DFT results

[DFT-LDA] CuF6Pb [P-3, No. 147] (remark: doubtful: it includes the strain energy of another functional's geometry): enthalpy of formation = -2.0 eV atom⁻¹
[RS-DDH] cubic lead hafnate: calculated bandgap = 3.6 eV; vs measured: PbHfO3 (perovskite, Pbam): band gap 3.4 eV (optical measurement)
[DFT (PBEsol)] KNp2Te6 [Immm, No. 71], +3% (001) biaxial strain, out-of-plane dimension fixed (remark: doubtful: the k-mesh, or the interpolation on it, may be too coarse): maximum local spin moment = 3.461 Bohr magnetons
[MVS] Co8GeSiY2 [Immm, No. 71]: density of states within about 0.4 eV of the Fermi energy = 1.232 states/eV per atom, spin polarization around the Fermi energy = -69.25 %, maximum local spin moment = 1.877 Bohr magnetons
[r²SCAN+D3(BJ)] Hg4STe3 [P-43m, No. 215]: volume = 33 A^3/atom
[DFT (PBEsol)] Co2Fe2Pd [C2/m, No. 12]: enthalpy of formation = 0.1 eV atom⁻¹
[r2SCAN meta-GGA] CaPb2SrTe4 [Imma, No. 74], Imma chemical order, 62% hetero-pairs: volume = 35 A^3/atom
[r2SCAN meta-GGA] BeCd5S3Te3 [Cm, No. 8], (001) plane strained biaxially by -3.6%: distance from S to its farthest first-shell neighbor = 2.573 Å, strain along the (001) plane normal = 4.130 %